Experiment gives In2S3 (I41/amd) a band gap of 2.12 eV (powder, optical characterisation). In2S3 [R-3c] was studied in TPSS, where its computed energy gap equals 0.72 eV.
Within HSE12+SOC, the (110) facet of TaVW4 [P4/mmm, No. 123] (8.9 Å slab) is found to have a computed energy gap of 0.00 eV.
The (010) facet of InGaAlP3 [Cc, No. 9] (5.9 Å slab) was studied in GW (G0W0 from PBEsol), where its computed energy gap equals 1.71 eV.
Within HSEsol, TiNb5 [Cmmm, No. 65] is found to have a computed energy gap of 0.00 eV.
Within HSE12s, MnPSe4 [C2/m, No. 12] is found to have a computed energy gap of 0.00 eV.
Mg3La4Co2 [P2/m, No. 10] was studied in HSE03, where its computed energy gap equals 0.00 eV.
Within OFR2, the (110) surface of TiNb [P4/nmm] (6.9 Å film) is found to have a computed energy gap of 0.00 eV.
NiV2S4 [C2/m] was studied in HSEsol, where its computed energy gap equals 0.00 eV.
Within HSE, the (11-20) surface of Zr2AlC [R-3m] (8.2 Å film) is found to have a computed energy gap of 0.00 eV.
The (100) facet of TiRh2Al [I4/mmm, No. 139] (6.2 Å slab) was studied in GGA-PBEsol, where its computed energy gap equals 0.00 eV.
Within HSE03, a (110)-cut slab of HgTl (roughly 11 angstroms thick) is found to have a computed energy gap of 0.00 eV.
Within GGA-PBEsol, the (100) surface of Rh3CuGa4 [I4/mmm] (4.0 Å film) is found to have a computed energy gap of 0.00 eV.